[r2SCAN meta-GGA] ordered Cd0.75Hg0.25S0.5Se0.5 in Cm: average electron effective mass = 0.08 mₑ
[MACE-MPA-0 (machine-learned potential)] NiCu in Pmma: mean atomic volume = 11.4 A^3/atom
[DFT (PBEsol)] Ta6CN5 in P2/m, 6 GPa: DOS near EF (about ±0.4 eV) = 0.370 states/eV per atom
[revPBE] YGaAlN3 in Cm (remark: doubtful: it includes the strain energy of another functional's geometry): formation energy from the elements = -0.90 eV per atom
[DFT (PBEsol)] In3AlN4 in Pm: polycrystalline transverse sound velocity = 3.203 km s⁻¹, Debye temperature from elastic constants = 441.7 K
[rSCAN] 1T-CrTe2: DOS near EF (about ±0.2 eV) = 0.425 states/eV per atom, average electron speed at the Fermi level = 6.302 10⁵ m/s, near-EF spin polarization = 32.09 %, largest on-site spin moment = 3.008 μ_B
[rSCAN] ordered Ba0.5Ca0.5Hf0.5Zr0.5O3 in F-43m: calculated band gap Eg = 3.96 eV
[DFT (PBE)] BSbO4 in P3_121: lowest q = 0 optical phonon frequency ν_opt (minus sign if imaginary) = 54.12 1/cm, average electronic part of the relative permittivity = 3.866, directionally averaged long-wavelength refractive index = 1.966, birefringence (ne − no) = 0.059
[PET-OMAD-S+D3(BJ) (machine-learned potential)] β-cristobalite SiO2 in Fd-3m, -1.2% uniaxial deformation along [111]: mean atomic volume = 16.9 A^3/atom; vs measured: unstrained SiO2 (Fd-3m): volume 15.04 Å³/atom (diffraction)
[DFT (PBE)] InSn in P6_3/mmc: formation energy from the elements = 0.10 eV per atom
[r2SCAN meta-GGA] MgCd2S3 in P6_3mc, (10-10) plane strained biaxially by -1%: lattice constant c = 19.84 Å, D_calc = 3.936 g/cm3, average distance from each atom to its closest neighbor = 2.489 Å, minimum first-shell coordination distance d_min of S = 2.439 Å, maximum first-shell S–neighbour separation r_max = 2.544 Å, strain perpendicular to the (10-10) plane = 1.119 %
[r2SCAN meta-GGA] BaSr2Sn3O9 in P4/mmm, (001) plane strained biaxially by +3%: mean atomic volume = 14.3 A^3/atom
[RPBE] pyrite TiO2: mean atomic volume = 10.0 A^3/atom; vs measured: TiO2 (P42/mnm): volume 10.39 Å³/atom (diffraction)
[SevenNet-0 (machine-learned potential)] ordered Hg0.5Zn0.5F2 in Cmmm (remark: without LO-TO splitting): highest optical phonon frequency at Γ = 443 1/cm
[r2SCAN meta-GGA] AgInS2 in R-3m: mean atomic volume = 19.9 A^3/atom; vs measured: volume 19.76 Å³/atom (diffraction)
[PBE+D3] Na5PH2 in P4/mmm: mean atomic volume = 22.0 A^3/atom